DFT results

compound & symmetry & case & theory & remark & result & expt. \\
\hline
NbTi2Al6 & C222 & - & SCAN & - & formation enthalpy -0.16 eV/atom & - \\
Sn2ZrBa3O9 & P4/mmm, #123 & under biaxial strain of -1.2% in the (001) plane & DFT (PBE) & - & relative change in the (001) interplanar spacing 0.732 % & - \\
PdPtF8 & C2, #5 & under uniaxial strain of -0.5% in the [100] direction & PET-MAD-S 1.6 (machine-learned potential) & - & E(ε) − E(0) 0.045 meV/atom; σ (uniaxial, tension positive) -0.222 GPa & - \\
CuAu-ordered Ga0.5Al0.5As & - & - & HSE06@PBE & - & theoretical smallest direct gap 1.572 eV & - \\
alpha-quartz SiO2 & P3221 & +2% biaxial strain in the (0001) plane, other dimensions held & DFT-LDA & - & theoretical smallest direct gap 7.202 eV & unstrained SiO2 (P42/mnm): optical gap 8.75 eV (single crystal, 290 K, optical absorption threshold) \\
FeSb2 & Pnnm, #58 & - & SevenNet-l3i5 (machine-learned potential) & - & formation enthalpy -0.06 eV/atom & formation enthalpy -15.1 kJ/mol (298 K) \\
Ni2LaGe2 & I4/mmm, #139 & under uniaxial strain of +1% in the [001] direction & DFT (PBEsol) & - & mean density of states in a window of roughly ±0.2 eV centred on E_F 0.810 states/eV per atom; E(ε) − E(0) 0.634 meV/atom; σ (uniaxial, tension positive) 0.995 GPa & - \\
GeSSe & P21/m & - & PBE+D3(BJ) & doubtful & mean density of states in a window of roughly ±0.2 eV centred on E_F 0.115 states/eV per atom & - \\